Compound	Symmetry	Functional	Remark	Result	observed
ZnNb$_7$S$_{16}$	P2/c	r2SCAN+rVV10	the magnetic order is undecided	highest magnetic moment on any atom 0.44 Bohr magnetons; saturation magnetization 0.00 T; magnetic energy difference ΔE = E$_{other}$ − E$_{FM}$ (lowest-energy other order) -3.8 meV per magnetic atom	-
MgNi$_2$VW$_2$O$_{12}$	P2/c	DFT-r2SCAN	-	highest magnetic moment on any atom 1.76 Bohr magnetons; saturation magnetization 0.00 T; magnitude of the spin polarisation P at the Fermi energy 0.00 %; magnetic energy difference ΔE = E$_{other}$ − E$_{FM}$ (lowest-energy other order) -12 meV per magnetic atom	-
Li2CuO2	Immm	r2SCAN+U+rVV10	-	highest magnetic moment on any atom 0.66 Bohr magnetons; saturation magnetization 0.00 T; magnetic energy difference ΔE = E$_{other}$ − E$_{FM}$ (lowest-energy other order) -3 meV per magnetic atom	ordered moment 0.96 μB (orthorhombic Immm, for Cu, powder neutron diffraction), saturation moment per atom 0.198 μB (single crystal, in a saturating field, 1.45 K, pulsed-field magnetization to 60 T)
LiFe$_2$Al	I4/mmm	DFT-r2SCAN	the magnetic order is undecided	highest magnetic moment on any atom 2.67 Bohr magnetons; saturation magnetization 0.00 T; magnitude of the spin polarisation P at the Fermi energy 0.00 %; magnetic energy difference ΔE = E$_{other}$ − E$_{FM}$ (lowest-energy other order) -4 meV per magnetic atom	-